Within LDA, GaIn₃O₆ (#146) is found to have a mass density of 7.292 g/cm³, a ⟨dNN⟩ of 2.030 Å, an a of 5.346 Å, a unit cell dimension c of 14.08 Å and an average In-site bond length (6 nearest neighbors) of 2.174 Å.
Within PBE, wurtzite CdO (P63mc) is found to have a mass density of 6.236 g/cm³, a ⟨dNN⟩ of 2.228 Å, an a of 3.683 Å, a unit cell dimension c of 5.822 Å and an average Cd-site bond length (4 nearest neighbors) of 2.232 Å. Experiment gives CdO (rock salt, Fm-3m) a density of 8.2386 g/cm³ (300 K, X-ray density).
O₆Pb₂SnZr (#123) was studied in PBE, where its mass density equals 8.335 g/cm³, its ⟨dNN⟩ equals 2.242 Å, its a equals 5.859 Å, its unit cell dimension c equals 4.181 Å and its average Sn-site bond length (6 nearest neighbors) equals 2.069 Å.
Ba4Cu2O3Se3 (Cm) was studied in PBE, where its mass density equals 5.464 g/cm³, its ⟨dNN⟩ equals 2.352 Å, its a equals 16.73 Å, its b-axis lattice constant equals 4.021 Å, its unit cell dimension c equals 9.197 Å and its lattice angle β of the conventional cell equals 109.2 deg.
Within PBEsol, Al₅In₃N₈ (#8) is found to have a mass density of 5.030 g/cm³, a ⟨dNN⟩ of 1.936 Å, an a of 21.82 Å, a b-axis lattice constant of 3.251 Å, a unit cell dimension c of 5.690 Å and a lattice angle β of the conventional cell of 104.6 deg.
Within PBEsol, rock-salt RbBr (Fm-3m) (-3% uniaxial strain along [001]) is found to have a mass density of 3.479 g/cm³, a ⟨dNN⟩ of 3.329 Å, a minimum first-shell coordination distance d_min of Rb of 3.329 Å, a first-shell Rb bond distance (max.) of 3.443 Å and an average lateral strain of 0.346 %. Experiment gives unstrained RbBr (cubic, Fm-3m) a density of 3.35 g/cm³ (298 K).
Within r2SCAN, MgIr2Al (Fm-3m) is found to have a mass density of 13.01 g/cm³, a ⟨dNN⟩ of 2.623 Å, an a of 6.059 Å and an average Al-site bond length (8 nearest neighbors) of 2.623 Å.
HoAs (Fm-3m) was studied in PBEsol (remark: not the ground state), where its mass density equals 8.488 g/cm³, its ⟨dNN⟩ equals 2.863 Å, its a equals 5.725 Å and its average As-site bond length (6 nearest neighbors) equals 2.863 Å. In the lab, HoAs (Fm-3m) shows a = 5.771 Å (diffraction).